Computed values

[r2SCAN meta-GGA] Al2GeSe in I-42d, 4 GPa: shear modulus (VRH average) = 36.82 GPa, Young's modulus E in the Hill approximation = 95.76 GPa, C11 = 109.2 GPa, C12 = 67.03 GPa, C13 = 62.70 GPa
[r2SCAN meta-GGA] C12H10Cl2ZnN2O4 in P-1, -1.5% uniaxial strain parallel to [100]: calculated min. direct gap = 2.914 eV
[PET-MAD-S 1.6 (machine-learned potential)] ordered Ti2In0.5Ga0.5C in R-3m (remark: without LO-TO splitting): highest optical phonon frequency at Γ = 624 1/cm
[HISS] neptunium chloride (NpCl3) in P6_3/m: maximum local spin moment = 3.795 μ_B
[PET-OMat-S (machine-learned potential)] Pd5Ag2S in I4mm: bulk modulus K = 111 GPa
[PBE0] ordered W0.75Mo0.25O3 in I4mm (remark: doubtful): imaginary refractive index (589 nm) = 0.000
[PET-OMAD-S (machine-learned potential)] tantalum molybdenum nitride (TaMoN2) in Pmm2, Pmm2 ordered phase, 50% dissimilar pairs: average volume per atom = 10.3 Å³ per atom
[DFT (PBEsol)] SiO2 in P6_322, -2% uniaxial strain parallel to [1-100]: average volume per atom = 15.7 Å³ per atom; vs experiment: unstrained SiO2 (P3221): volume = 12.58 Å³/atom (298 K, diffraction)
[BEEF-vdW] Ti5Co6Cu in Immm (remark: doubtful: it includes the strain energy of another functional's geometry): ΔHf = -0.32 eV/atom
[HSE06 hybrid DFT] Cu2HgSiSeTe3 in Cm, Cm order with 67% unlike pairs: calculated band gap = 0.74 eV
[HSE12] ordered Sn2BTe0.5Se0.5 in P-6m2: calculated band gap = 0.00 eV
[GFN1-xTB (tight binding)] ordered AlP0.5As0.375Sb0.125 in P3m1 (remark: without LO-TO splitting): highest optical phonon frequency at Γ = 464 1/cm
[SOGGA] RbZn2Br5 in C2: ΔHf = -1.20 eV/atom
[DFT (PBEsol)] scandium titanium copper silicide (ScTiCu2Si2) in P2_1/m: ΔHf = -0.64 eV/atom
[SCAN] W2RuCo3 in R-3m, on the lattice of Nb2RuCo3: density of states within about 0.2 eV of the Fermi energy = 0.834 states/eV per atom, electron spin polarization in an energy window around EF = -16.33 %, maximum local spin moment = 1.682 μ_B
[DFT-LDA] FeCo2Ni in I-4m2, -0.8% biaxial strain in the (001) plane: element-resolved orbital moment for the most magnetic element = 0.053 μ_B, strain energy = 1.191 meV/atom, average in-plane stress (tensile positive) = -2.335 GPa
[r2SCAN meta-GGA] SrPtZnAs2 in I-4m2: average volume per atom = 20.7 Å³ per atom
[MACE-MPA-0 (machine-learned potential)] CsO2I in C2/c: lowest zone-center optical phonon frequency (negative if imaginary) = 34.64 1/cm
[PET-MAD-S 1.6 (machine-learned potential)] ordered Sc0.5Ga0.5N in R-3m: lowest zone-center optical phonon frequency (negative if imaginary) = 142.8 1/cm
[HSE06 hybrid DFT] intermetallic YPdAl5 in P4/mmm: density of states within about 0.2 eV of the Fermi energy = 0.269 states/eV per atom, shear modulus (VRH average) = 66.25 GPa, Young's modulus E in the Hill approximation = 161.4 GPa, C11 = 203.8 GPa, C12 = 21.06 GPa, C13 = 51.66 GPa
[HSE06 hybrid DFT] intermetallic Ti2Ag3 in I4/mmm, 15 GPa: density of states within about 0.2 eV of the Fermi energy = 0.404 states/eV per atom, electron spin polarization in an energy window around EF = -5.00 %, maximum local spin moment = 0.906 μ_B
[SCAN] IrRh5Al8 in P2/m: density of states within about 0.4 eV of the Fermi energy = 0.407 states/eV per atom
[r2SCAN+D3(BJ)] C6H18N8O6S2 in P-1, -2.4% (001) biaxial strain: strain energy = 1.225 meV/atom, average in-plane stress (tensile positive) = -0.985 GPa
[PET-MAD-S 1.6 (machine-learned potential)] H-type La2Si2O7, +0.75% uniaxial strain parallel to [010]: strain energy = 0.326 meV/atom, uniaxial stress (+ tensile, − compressive) = 1.042 GPa